Computed values

Crystal & Symmetry & System & Theory & Remark & Result & experiment \\
\hline
WO2 & - & sheet & PBE0@PBE & - & calculated band gap 2.76 eV & - \\
La₂Cl₃I₃ & Amm2 & - & optB88-vdW & - & lowest optical phonon at the zone centre (negative if imaginary) 54.04 cm⁻¹ & - \\
hexagonal BaTiS3 & P63/mmc & +0.5% uniaxial strain along [1-100] & SevenNet-0+D3(BJ) (machine-learned potential) & - & volume 22.4 Å³/atom & unstrained BaTiS3 (P63/mmc): volume 22.92 Å³/atom (diffraction) \\
Ta2NbC3 & P-62c & - & GGA-PBEsol & - & volume 11.9 Å³/atom & - \\
CaMnO₃ (calcium manganate) & Pm-3m & - & mBJ & - & net magnetic moment 0.00 μB/atom & - \\
cubic PbVO3 & Pm-3m & - & LDA+U & doubtful & net magnetic moment 0.20 μB/atom & - \\
Al₂CoCu & P4/mmm & lattice parameters set to TiCoAl₂ values & GGA-PBEsol & - & mean distance to the nearest neighbour 2.666 Å; mean distance from the Cu site to its 12 nearest neighbours 2.682 Å & - \\
ScInN2 & C2/m & -0.75% biaxial strain in the (001) plane & PET-MAD-S 1.6 (machine-learned potential) & without LO-TO splitting & highest zone-center phonon frequency 619 cm-1 & - \\
WTe₂ (tungsten telluride) & - & 2D form, uniaxially strained in-plane by +2%, normal to a shortest lattice vector & GGA-PBEsol & - & lattice constant a 3.397 Å; lattice constant b 6.365 Å; mean distance to the nearest neighbour 2.727 Å; height between the outermost atoms 4.141 Å; shortest distance from W to its first shell of neighbours 2.686 Å; longest distance from W to its first shell of neighbours 2.850 Å & - \\
CuNi3Sn2Bi & Cm & +2% uniaxial strain along [001] & GGA-PBE & - & density of states within about 0.2 eV of the Fermi level 0.585 states/eV per atom; energy relative to the unstrained cell 1.128 meV/atom; uniaxial stress, positive in tension 0.954 GPa & - \\
Hf2ZrS6 & - & sheet & WC & doubtful & mean electron effective mass 0.43 m_e & - \\
ZrHfSe₄ & C2/m & (100)-plane biaxial strain: +1.5% & LDA & doubtful: the gap is so narrow that the bands may be crossed or inverted & calculated band gap 0.08 eV & - \\
B3 magnesia & - & - & GW (G0W0 from PBE) & - & calculated smallest direct gap 5.760 eV & MgO (Fm-3m): band gap 7.6 eV \\
Al₂ScLaO₆ & P-3m1 & - & SevenNet-0 (machine-learned potential) & - & elastic constant C44 113.7 GPa & - \\
NiPtFe₂ & Pmmm & - & RPBE & - & density of states within about 0.2 eV of the Fermi level 0.682 states/eV per atom; mean Fermi velocity 4.080 10⁵ m/s; spin polarisation near the Fermi level -54.52 %; largest spin moment on one atom 2.880 μB & - \\
SnPtS3Se & P3m1 & -2.4% biaxial strain in the (0001) plane & GGA-PBE & - & calculated smallest direct gap 1.317 eV & - \\
GaInO₃ & R3c & - & HSE06@PBE & - & calculated band gap 3.34 eV & GaInO3 (β-Ga2O3 type, C2/m): band gap 3.3 eV (approximate) \\
Na₂Mg₃P₂S & P4/mmm & (001)-plane biaxial strain: -1.6% & GGA-PBEsol & without LO-TO splitting & highest zone-center phonon frequency 389 cm-1 & - \\
AlBN₂ & R3m & - & GGA-PBEsol & - & formation energy -1.06 eV/atom & - \\
Al₂GaN₃ & Immm & - & r²SCAN & - & mean electron effective mass 0.39 m_e & - \\
AlLuSc₂O₆ & R3 & lattice parameters set to Ga₂LuAlO₆ values & GGA-PBE & - & mean distance to the nearest neighbour 1.946 Å; mean distance from the Sc site to its 6 nearest neighbours 2.091 Å & - \\
cobalt blue (CoAl₂O₄) & - & (001)-plane biaxial strain: +2.4% & PET-OMat-S (machine-learned potential) & - & volume 10.0 Å³/atom & - \\
AlNiReLu & F-43m & (001)-plane biaxial strain: +1.2% & PET-MAD-S 1.6 (machine-learned potential) & - & energy relative to the unstrained cell 2.708 meV/atom; mean in-plane stress, positive in tension 2.283 GPa & - \\
Hf3Zr3C2N2 & Pm & +1.6% biaxial strain in the (010) plane & PET-OMAD-S (machine-learned potential) & - & volume 14.7 Å³/atom & - \\
NiPtGe₂ & Pmc2₁ & uniaxial [001] strain of -2% & GGA-PBEsol & - & longest distance from Ge to its first shell of neighbours 2.900 Å; mean transverse strain 0.805 % & - \\
Sc₂InBN₄ & Cm & - & GGA-PBEsol & - & formation energy -0.86 eV/atom & - \\
WV₂NbSi₈ & Pmmm & - & PET-OMat-S (machine-learned potential) & - & volume 13.6 Å³/atom & - \\
PbZrBa₂O₆ & P4/mmm & - & r²SCAN & - & volume 15.3 Å³/atom & - \\
CoPd & P-3m1 & -3% equibiaxial strain in (0001), other strain components zero & GGA-PBE & not the ground state & largest spin moment on one atom 1.814 μB; mean in-plane stress, positive in tension -15.41 GPa & unstrained CoPd (alloy, Fm-3m): ordered moment 2 μB (for Co, neutron diffuse scattering) \\
MnRb₂Te₂ & Ibam & under 4 GPa & PBEsol+U & - & net magnetic moment 1.00 μB/atom & - \\
PbSiCSn & P3m1 & - & GGA-PBEsol & - & formation energy 0.67 eV/atom & - \\
NaLaZr2O6 & P4/mmm & - & GGA-PBEsol & - & bulk modulus 168 GPa & - \\